Pb2HgS2Cl2 (C2/m), +1% biaxial strain in the (001) plane | GGA-PBEsol (remark: doubtful: it relaxed to a cell whose proportions differ from the given one's by over 8%) | atomic volume: 28.8 Å³/atom
TeO2 (P4_2/mbc) | PET-OMat-S+D3(BJ) (machine-learned potential) | atomic volume: 16.1 Å³/atom [experiment: TeO2 (P41212): volume 14.70 Å³/atom (diffraction)]
Mo3Ti (Immm) | r²SCAN | atomic volume: 15.6 Å³/atom
Ag2Sb2MnSe6 (C2/m) | GGA-PBEsol | atomic volume: 22.7 Å³/atom
Pd4TiHf2P4 (Pm), [001] axis strained uniaxially by -0.75% | PET-OMat-S (machine-learned potential) | atomic volume: 16.3 Å³/atom
Cd5CrNi2O8 (P4/mmm) | r²SCAN | atomic volume: 12.0 Å³/atom
FeHfSr2O6 (Fm-3m) | r²SCAN | atomic volume: 12.1 Å³/atom
C28H12F4N4O2S2 (P-1), pressurized to 2 GPa | PET-OMat-S+D3(BJ) (machine-learned potential) | atomic volume: 10.1 Å³/atom [experiment: C28H12F4N4O2S2 (P-1) at ambient pressure: volume 11.58 Å³/atom (298 K, diffraction)]